Calculated properties

When AgInSe2 (I-42d) is measured, the volume is 27.00 Å³/atom (diffraction).
Task: estimate the PBEsol result for chalcopyrite AgInSe2 (I-42d).
Answer: volume per atom 27.3 A^3/atom

In experiments on unstrained CdTe (F-43m), the static permittivity is 10.6.
Q: What does PBEsol give for hexagonal cadmium telluride (-0.75% biaxial strain in the (11-20) plane) (remark: doubtful)?
A: The εs is 11.4.

Task: estimate the HSE06 result for Ba2Co3IrCu2 (Pm) (remark: doubtful).
Answer: volume per atom 22.4 A^3/atom

Q: What does MS0 give for Sr2IrCuC (P4/mmm) (remark: doubtful: it includes the strain energy of another functional's geometry)?
A: The formation enthalpy is 0.01 eV/atom.

Task: estimate the r2SCAN result for Ga2AlAsSb2 (P3m1) (+2.25% uniaxial strain along [0001]).
Answer: mean lateral strain ε_lat -0.416 %

Task: estimate the r2SCAN result for copper zinc silicon sulfide (Cu2ZnSiS4) (Pc) (-1.2% biaxial strain in the (100) plane).
Answer: maximum first-shell Cu–neighbour separation r_max 2.322 Å and (100) out-of-plane strain 1.093 %

Measurements on Nb2N (P-31m) find a = 5.267, c = 4.987 Å. Measurements on Nb2N (phase not stated) find a density of 8.33 g/cm³ (300 K, 32.4 at.% N, nitrided powder).
Q: What does r2SCAN give for beta-diniobium nitride (P-31m)?
A: The a is 5.300 Å, the cell length c is 4.982 Å, the theoretical density is 8.213 g/cm³, the average nearest-neighbor distance ⟨dNN⟩ is 2.160 Å and the mean nearest-neighbour (NN) distance of nitrogen for a coordination number of 6 is 2.163 Å.

Q: What does r2SCAN give for In2B2P3Sb (R3m)?
A: The formation enthalpy is 0.05 eV/atom.

Task: estimate the PBEsol result for Li2TlAsBr6 (R-3).
Answer: calculated E_gap 2.28 eV

Task: estimate the HSE06 result for LiFeCl6 (P-1).
Answer: largest atomic spin magnetic moment 3.100 μ_B

Task: estimate the LDA result for WAl (P4/nmm) (on the lattice of WSi) (remark: without LO-TO splitting).
Answer: ω_max(Γ) 425 cm^-1

Task: estimate the PBEsol result for Fe4Ga3Ge (P4/mmm) (remark: without LO-TO splitting).
Answer: ω_max(Γ) 262 cm^-1

Task: estimate the N12-SX result for Ga2Al2PAs3 (Cm).
Answer: calculated smallest valence-to-conduction band gap at the same k-point 1.839 eV

Q: What does MACE-MPA-0 (machine-learned potential) give for AgCuGa4 (P4/mmm)?
A: The formation enthalpy is -0.05 eV/atom.

Task: estimate the r2SCAN result for CsRb2TaSe4 (I-42m).
Answer: calculated smallest valence-to-conduction band gap at the same k-point 2.438 eV

Q: What does SevenNet-0 (machine-learned potential) give for InGeBi (Cm) (remark: doubtful: it relaxed to a cell whose proportions differ from the given one's by over 8%)?
A: The B0 is 39 GPa.